When Fr4Mg2Se3S in Cm is calculated with PBEsol0, the calculated electronic band gap is 3.3 eV.
When In5CoHf in P4/mmm is calculated with r2SCAN+rVV10, the calculated electronic band gap is 0.0 eV.
When C2H6Se6 in P21/c (-0.5% uniaxial strain along [010]) is calculated with rVV10, the calculated electronic band gap is 0.3 eV.
We ran DFT-HSE06 on CuSrSeF in P4/nmm (on the lattice of SrCuSF) and found that its calculated electronic band gap is 3.1 eV. In experiments on CuSrSeF (P4/nmm), the optical gap is 2.8 eV (at an unstated temperature, by optical transmission, on a film).
When NbW2S6 in Cm is calculated with BEEF-vdW, the calculated electronic band gap is 0.0 eV.
We ran DFT-HSE06 on In2Al5P5Sb2 in R3m (+3% uniaxial strain along [11-20]) and found that its calculated electronic band gap is 0.7 eV.
We ran DFT-HSE06 on WO2 in I41/a and found that its calculated electronic band gap is 0.0 eV.
We ran MS2 on Cu4Pb4TeSSe4 in P-1 and found that its calculated electronic band gap is 0.0 eV.
When CdZnHfMg in Pmmm is calculated with DFT-r2SCAN, the calculated electronic band gap is 0.0 eV.
When Ni2Lu in Fd-3m (on the lattice of ScNi2) is calculated with r2SCAN+rVV10, the calculated electronic band gap is 0.0 eV.
When NbCoCu4 in F-43m (on the lattice of NbIrCu4) is calculated with DFT-r2SCAN, the calculated electronic band gap is 0.0 eV.
When VNiO4 in C2/m (+1.5% uniaxial strain along [010]) is calculated with DFT-HSE06 (remark: doubtful), the calculated electronic band gap is 0.9 eV.